Computed values

As measured, unstrained Nb2SnO6 (C2/c) has a volume of 12.87 Å³/atom (diffraction). Calculations on foordite (Nb2SnO6) (uniaxial strain ε = -2.4% along [100]) with SevenNet-0 (machine-learned potential) yield an atomic volume of 13.5 A^3/atom. Calculations on tetragonal Mo2Ge3 (space group I4/mmm, #139) with r2SCAN meta-GGA yield an atomic volume of 15.1 A^3/atom. In experiments on Ba2Fe2OSe2F2 (I4/mmm), the volume is 19.08 Å³/atom (293 K, diffraction). Calculations on Ba2Fe2OSe2F2 (space group I4/mmm) with DFT-LDA yield an atomic volume of 17.7 A^3/atom. With DFT (PBEsol), we obtain for monoclinic Ag3CuNa2Cl6 (space group C2, #5) (-2.4% (100) biaxial strain) (remark: doubtful) an atomic volume of 24.7 A^3/atom. Calculations on monoclinic SnIn2I4 (space group C2/m, #12) (at 1.5 gigapascals) with r2SCANh+SOC yield an atomic volume of 37.1 A^3/atom. Calculations on trigonal HfSeTe (space group P3m1, #156) with BEEF-vdW yield an atomic volume of 30.0 A^3/atom. Calculations on orthorhombic Al2InNP2 (space group Imm2, #44) (+1.5% (001) biaxial strain) with r2SCAN meta-GGA yield an atomic volume of 18.5 A^3/atom. With optPBE-vdW, we obtain for tetragonal Ru4NbTaTi2 (space group P4/mmm, #123) an atomic volume of 15.4 A^3/atom. With DFT-LDA, we obtain for monoclinic Al2GaInN3As (space group Pm, #6) an atomic volume of 14.0 A^3/atom. With HSE12s+SOC, we obtain for trigonal Al8Zr3Lu (space group P3m1, #156) an atomic volume of 18.0 A^3/atom. Calculations on orthorhombic Hf2CN (space group Pmma, #51) with r2SCAN meta-GGA yield an atomic volume of 12.0 A^3/atom. Calculations on cubic MoNaCs2F6 (space group Fm-3m, #225) with DFT (PBEsol) yield an atomic volume of 17.0 A^3/atom. Calculations on Mg2PbSiPAs3 (space group P1) with DFT (PBEsol) yield an atomic volume of 25.3 A^3/atom. With MACE-MPA-0 (machine-learned potential), we obtain for tetragonal GaZnZr2 (space group P4/mmm, #123) an atomic volume of 18.8 A^3/atom. Calculations on orthorhombic InZnPdRh (space group Cmm2, #35) with r2SCAN meta-GGA yield an atomic volume of 15.2 A^3/atom. Calculations on trigonal RhBaSbO6 (space group P312, #149) with optPBE-vdW yield an atomic volume of 15.9 A^3/atom.